formula; space group; case; measured; functional; result
Y2Ag; P-62m; external pressure of 4 GPa; -; SCAN+rVV10; computed energy band gap 0.00 eV
Fe9Al2Ga; P-3m1; -; -; HSE06 hybrid DFT; total magnetic moment per atom 2.10 Bohr magnetons per atom
WMoS4; Cm; -; WMoS4 (alloy, P63/mmc): band gap = 1.4 eV (photoluminescence at ambient conditions); HSEsol; computed energy band gap 1.41 eV
MnRhPdGa; F-43m; -; -; WC; total magnetic moment per atom 1.10 Bohr magnetons per atom
Ti2W5; Fmmm; (001) plane strained biaxially by -1.5%; -; PET-OMat-S (machine-learned potential); volume 16.0 Å³/atom
LiScHf2O6; R3; -; -; r2SCAN meta-GGA; electron effective mass 1.67 mₑ
CdSb2; I4122; -; -; r2SCAN meta-GGA; "elastic stiffness c33 64.07 GPa; elastic stiffness c44 25.33 GPa; Poisson's ratio (Hill) 0.293"
BaSrPbF6; Imm2; -2% [100] uniaxial strain; -; HSE06 hybrid DFT; "longest Sr bond length in the first coordination shell 2.540 Å; average transverse strain 0.628 %"